Simulation summary

HSE gives monoclinic Zn2Ge2P3Sb [C2, No. 5] (-3.6% uniaxial strain parallel to [010]) an atomic volume of 22 A^3/atom. SG4 predicts that tetragonal CdIn2GeAs4 [I-42m, No. 121] has an atomic volume of 27 A^3/atom. rev-vdW-DF2 gives B3N2As [C222] an atomic volume of 8 A^3/atom. r²SCAN predicts that orthorhombic TaPt2 [Immm, No. 71] (at 12 GPa) has an atomic volume of 15 A^3/atom. As measured, TaPt2 (Cmcm) at ambient pressure has a volume of 15.90 Å³/atom (diffraction). PBEsol+D3(BJ) predicts that tetragonal CaLa2Zn [P4/mmm, No. 123] (under biaxial strain of -0.8% in the (100) plane) has an atomic volume of 28 A^3/atom. HSE gives tetragonal TlK4CuO2S [P4/mmm, No. 123] an atomic volume of 27 A^3/atom. SCAN+rVV10 gives monoclinic Sn2Si2CGe3 [Cm, No. 8] an atomic volume of 21 A^3/atom. GGA-PBEsol gives monoclinic Na2LaBiSeS3 [Pm, No. 6] an atomic volume of 25 A^3/atom. GGA-PBEsol predicts that trigonal SrCu2Se2 [P-3m1, No. 164] has an atomic volume of 20 A^3/atom. MACE-MPA-0 (machine-learned potential) gives monoclinic Sr2Pb2Ge2Sb3As [Cm, No. 8] an atomic volume of 31 A^3/atom. r2SCAN+D3(BJ) predicts that monoclinic Mg2BeS3 [Cc, No. 9] has an atomic volume of 19 A^3/atom. OFR2 predicts that rhombohedral Zr2PdN [R3m, No. 160] has an atomic volume of 15 A^3/atom. HISS+SOC gives L12 Pt3Mg an atomic volume of 15 A^3/atom. In the lab, Pt3Mg (P4/mmm) shows a volume of 14.00 Å³/atom (diffraction). AM05 predicts that hexagonal Mo2BP [P6_3/mmc, No. 194] has an atomic volume of 13 A^3/atom. GGA-PBEsol gives trigonal SrMgCu2Zn2 [P-3m1, No. 164] an atomic volume of 19 A^3/atom. r²SCAN predicts that monoclinic Ag2CdGeS3Se [Cm, No. 8] has an atomic volume of 24 A^3/atom. PET-OMAD-S (machine-learned potential) predicts that orthorhombic Ag2CdZrSe2Te2 [Fmm2, No. 42] has an atomic volume of 30 A^3/atom. AM05 predicts that rhombohedral CsBrF2 [R-3m, No. 166] (under biaxial strain of -0.75% in the (0001) plane) has an atomic volume of 25 A^3/atom. DFT-LDA gives trigonal TlScCdF6 [P312, No. 149] (remark: doubtful: it relaxed to a cell whose proportions differ from the given one's by over 8%) an atomic volume of 17 A^3/atom. DFT-LDA predicts that NiAs-type titanium monoarsenide [P6_3/mmc, No. 194] (at 8 GPa) has an atomic volume of 16 A^3/atom. GGA-PBEsol gives indium monophosphide (+2.4% uniaxial strain parallel to [110]) an atomic volume of 26 A^3/atom. In the lab, unstrained InP (F-43m) shows a volume of 25.03 Å³/atom (diffraction). vdW-DF3-opt1 gives monoclinic ZrVC [C2/m, No. 12] an atomic volume of 14 A^3/atom. r2SCAN+SOC gives rhombohedral In4As3Sb [R3m, No. 160] (under biaxial strain of -1% in the (0001) plane) an atomic volume of 30 A^3/atom. HSE predicts that tetragonal ZnGaAlO4 [I-4, No. 82] has an atomic volume of 13 A^3/atom. r²SCAN gives HfZr2SiC4 [P3m1] an atomic volume of 15 A^3/atom. r²SCAN predicts that tetragonal NbIrNiZn [I-4m2, No. 119] has an atomic volume of 14 A^3/atom. DFT-LDA predicts that SeOF2 [Pca21] has an atomic volume of 13 A^3/atom. Experiment gives it a volume of 16.44 Å³/atom (diffraction). PET-OMat-S (machine-learned potential) predicts that monoclinic Ga2AlNAs2 [Cm, No. 8] has an atomic volume of 20 A^3/atom. HSE predicts that rhombohedral Mg3ZnS4 [R-3m, No. 166] has an atomic volume of 17 A^3/atom. vdW-DF3-opt2 gives rhombohedral Ba2GeAl [R3m, No. 160] an atomic volume of 37 A^3/atom. r²SCAN gives monoclinic CdIn2Se2Te2 [C2, No. 5] an atomic volume of 33 A^3/atom. HSE predicts that tetragonal La2Cr2O3S2 [I4/mmm, No. 139] (remark: not the ground state) has an atomic volume of 17 A^3/atom.